Computed values

* monoclinic HfTi$_3$O$_8$ (Cm), external pressure of 10 GPa: GFN1-xTB (tight binding) (remark: doubtful) average electron effective mass 1.78 m_0
* InGaAl4N6 (P3m1): SevenNet-0 (machine-learned potential) G$_{VRH}$ 90.37 GPa, VRH Young's modulus 233.1 GPa, elastic stiffness constant C$_{11}$ 311.2 GPa, elastic stiffness constant C$_{12}$ 132.8 GPa, elastic stiffness constant C$_{13}$ 109.5 GPa, elastic stiffness constant C$_{33}$ 336.6 GPa
* hexagonal SbTaBi$_2$Cl$_2$ (P$\bar{6}$m2): PBE+D3(BJ) average DOS within approximately ±0.2 eV of the Fermi level 0.455 states/eV per atom
* willemite-II Si3N4 (I-43d), +2.4% uniaxial strain along [111]: HSE06@PBE calculated band gap 5.32 eV [experiment: unstrained Si3N4 (amorphous): band gap 5.0 eV (approximate value)]
* Hf3SnO8 (Amm2): DFT (PBEsol) ΔH$_f$ -3.13 eV per atom
* hexagonal WMoRu$_6$ (P$\bar{6}$m2), (11$\bar{2}$0) biaxial strain, ε = -3%: MACE-MPA-0 (machine-learned potential) volume per atom 14.0 Å³ per atom
* CoBr2 (P-3m1): DFT (LDA) magnetic moment 0.99 μ_B/atom
* MnFe2Pd2Ni7 (Pmm2), +1.6% uniaxial strain along [010]: SevenNet-l3i5 (machine-learned potential) volume per atom 12.0 Å³ per atom
* VNbSe4, sheet: DFT (PBE) (remark: doubtful) ionization energy 5.63 eV
* orthorhombic HoNiSn$_3$Sb (Cmmm): DFT (PBE) ΔH$_f$ -0.34 eV per atom
* InSc3Al2N6 (P3m1): PET-MAD-S 1.6 (machine-learned potential) G$_{VRH}$ 60.80 GPa, VRH Young's modulus 161.8 GPa, elastic stiffness constant C$_{11}$ 248.8 GPa, elastic stiffness constant C$_{12}$ 115.3 GPa, elastic stiffness constant C$_{13}$ 123.0 GPa, elastic stiffness constant C$_{33}$ 218.6 GPa
* cubic potassium hexabromotellurate(IV): GLLB-SC calculated minimum direct energy gap 3.334 eV
* trigonal Ti$_3$VAl$_2$C$_2$ (P3m1), (0001) biaxial strain, ε = +1%: DFT (PBEsol) average DOS within approximately ±0.2 eV of the Fermi level 0.441 states/eV per atom, elastic strain energy 2.495 meV per atom, mean in-plane stress σ$_∥$ (positive = tensile) 3.021 GPa
* tetragonal germanium oxide, (001) biaxial strain, ε = +1%: DFT (LDA) calculated minimum direct energy gap 1.413 eV [experiment: unstrained GeO2 (rutile, P42/mnm): band gap 4.68 eV]
* In4BAs2Sb3 (Cm): PET-OMat-S+D3(BJ) (machine-learned potential) bulk elastic modulus 54 GPa
* CuSbTe2 (R3m): SevenNet-l3i5 (machine-learned potential) (remark: without LO-TO splitting) highest phonon wavenumber at q = 0 (without LO–TO splitting) 184 1/cm
* cubic mercury thiochromite (Fd$\bar{3}$m), [001] axis strained uniaxially by +0.5%: DFT (PBE) magnetic moment 0.86 μ_B/atom [experiment: unstrained HgCr2S4 (Fd-3m): saturation moment per atom 0.8571 μB (2 K, SQUID magnetometry)]
* NiTi2S2Se2 (Cm): DFT (PBEsol) lattice constant a 12.82 Å, lattice parameter b 3.420 Å, c-axis length 5.905 Å, ρ 5.436 g/cm³, average distance from each atom to its closest neighbor 2.386 Å, conventional unit cell angle β 117.3 °
* monoclinic SnPbSi$_4$Ge$_6$ (Pm), (010) biaxial strain, ε = -1.5%: LAK calculated band gap 0.55 eV
* trigonal indium(III) phosphate (P3$_1$21), +1.5% [1$\bar{1}$00]/[11$\bar{2}$0] shear strain: DFT (PBEsol) elastic strain energy 0.071 meV per atom, shearing stress (τ) 0.110 GPa
* rhombohedral ZrHf$_4$N$_5$ (R$\bar{3}$m): AM05 average DOS within approximately ±0.2 eV of the Fermi level 0.305 states/eV per atom
* MgCd2ZnS4 (P3m1), P3m1 order with 20% unlike pairs: MACE-MPA-0 (machine-learned potential) ΔH$_f$ -0.86 eV per atom
* orthorhombic Ni$_2$AgCuAl$_2$ (Amm2), (001) plane strained biaxially by +3.6%, remaining dimensions unchanged: TPSS calculated band gap 0.00 eV
* hexagonal MoSSe (P$\bar{6}$m2), (0001) biaxial strain, ε = -0.75%: SevenNet-0+D3(BJ) (machine-learned potential) volume per atom 18.4 Å³ per atom